Simulation summary

Al<sub>8</sub>NP<sub>7</sub> (P-4m2) by GW (G0W0@r2SCAN) -> calculated band gap 1.78 eV
TaNb<sub>3</sub>VN<sub>5</sub> (P3m1) by PET-OMat-S (machine-learned potential) -> formation enthalpy -1.14 eV/atom
CaC<sub>4</sub>S<sub>4</sub> (I4<sub>1</sub>/amd) by r2SCAN+D3(BJ) -> lowest optical-branch frequency at the BZ center (negative for an imaginary mode) -54.78 cm⁻¹, mean electronic dielectric constant ε<sub>∞</sub> 5.218, orientationally averaged refractive index in the long-wavelength limit 2.284
NiCo (Pm-3m) by WC -> mean density of states in a window of roughly ±0.2 eV centred on E<sub>F</sub> 1.835 states/eV per atom, mean Fermi velocity ⟨v<sub>F</sub>⟩ 2.171 10⁵ m/s, spin polarisation of the electronic states near the Fermi level -79.36 %, highest spin moment of any atom 1.745 μB [expt.: NiCo (alloy, Fm-3m): ordered moment 1.8 μB (for Co, neutron diffuse scattering)]
Ti<sub>2</sub>FeIr<sub>2</sub>PdAl<sub>2</sub> (P-4m2), (001) plane strained biaxially by -1% by SevenNet-l3i5 (machine-learned potential) -> elastic strain energy 0.553 meV atom⁻¹, average in-plane stress (σ<sub>xx</sub> + σ<sub>yy</sub>)/2 (tensile > 0) -0.555 GPa
cesium hexafluoroaurate (CsAuF<sub>6</sub>) (R-3m), (0001) plane strained biaxially by -0.5% by PBEsol -> lowest optical-branch frequency at the BZ center (negative for an imaginary mode) -30.52 cm⁻¹
Rh2ZnAl (Fm-3m), -1% uniaxial strain along [001] by HISS -> lowest optical-branch frequency at the BZ center (negative for an imaginary mode) 218.8 cm⁻¹
Sr<sub>2</sub>MgSb<sub>2</sub> (Cmc2<sub>1</sub>) by PBEsol (remark: doubtful) -> mean electronic dielectric constant ε<sub>∞</sub> 10.05, orientationally averaged refractive index in the long-wavelength limit 3.170
Lu<sub>4</sub>SnC<sub>2</sub>As (P-6m2) by r2SCAN -> formation enthalpy -0.88 eV/atom
Rb<sub>2</sub>ZnSnTe<sub>4</sub> (I-42m) by PBE0 -> lowest optical-branch frequency at the BZ center (negative for an imaginary mode) 46.22 cm⁻¹
ZrNi<sub>2</sub>Si<sub>2</sub> (I4/mmm) by HSE06 -> mean density of states in a window of roughly ±0.2 eV centred on E<sub>F</sub> 0.359 states/eV per atom
Be3SO2 (Cmc21) by PBEsol -> ε<sub>s</sub> 9.2
Cd<sub>3</sub>HgTe<sub>4</sub> (Amm2) by r2SCAN -> formation enthalpy -0.43 eV/atom
Ti2CrFe (Fm-3m) by PBEsol -> mean density of states in a window of roughly ±0.2 eV centred on E<sub>F</sub> 1.120 states/eV per atom, mean Fermi velocity ⟨v<sub>F</sub>⟩ 3.186 10⁵ m/s, spin polarisation of the electronic states near the Fermi level -54.07 %, Hill shear modulus 70.58 GPa, Hill Young's modulus E<sub>H</sub> 186.9 GPa, elastic constant C<sub>11</sub> 309.8 GPa
ZrRu<sub>3</sub>Si<sub>2</sub> (P6/mmm) by PET-OMat-S (machine-learned potential) -> bulk modulus K 201 GPa
RbSrCaO<sub>6</sub>I (R3) by PBEsol+D3(BJ) -> mean electronic dielectric constant ε<sub>∞</sub> 3.222, orientationally averaged refractive index in the long-wavelength limit 1.795, double refraction (n<sub>e</sub> − n<sub>o</sub>) 0.029
ZrTiSi<sub>2</sub> (P2<sub>1</sub>/m) by r2SCAN -> lattice parameter along the a axis 5.168 angstrom, cell parameter along the b axis 3.713 angstrom, c-axis length 6.792 angstrom, theoretical density 4.976 g/cm3, nearest-neighbor distance averaged over all atoms 2.540 angstrom, cell angle beta (conventional cell) 91.22 degrees
Rb<sub>2</sub>CaCdAs<sub>2</sub> (P-4m2) by PBEsol (remark: doubtful) -> mean electronic dielectric constant ε<sub>∞</sub> 8.248, orientation-averaged phonon thermal conductivity at 300 K 1.449 W/(m·K), κ<sub>ph</sub>(300 K) perpendicular to the c axis 1.749 W/(m·K), κ<sub>L</sub>,c(300 K) 0.851 W/(m·K), mean phonon thermal conductivity κ<sub>ph</sub> at 300 K, excluding phonon-isotope scattering 1.457 W/(m·K), orientationally averaged refractive index in the long-wavelength limit 2.872
Cs2KRhCl6 (Fm-3m) by WC (remark: doubtful: it includes the strain energy of another functional's geometry) -> formation enthalpy -1.53 eV/atom
TiMoGe2 (Imm2) by HSE06 -> mean density of states in a window of roughly ±0.2 eV centred on E<sub>F</sub> 0.452 states/eV per atom, mean Fermi velocity ⟨v<sub>F</sub>⟩ 5.120 10⁵ m/s
In<sub>2</sub>GaAlN<sub>4</sub> (P3m1) by r2SCAN -> lowest optical-branch frequency at the BZ center (negative for an imaginary mode) 67.90 cm⁻¹
zircon-type hafnium silicate by PBEsol+SOC -> calculated minimum vertical band gap 5.735 eV
MgCd<sub>2</sub>S<sub>3</sub> (P-3m1) by PET-OMAD-S (machine-learned potential) -> mean atomic volume 19.0 Å³/atom
V<sub>3</sub>Mo<sub>2</sub> (R-3m) by PET-OMat-S (machine-learned potential) (remark: without LO-TO splitting) -> ω<sub>max</sub>(Γ) 261 cm⁻¹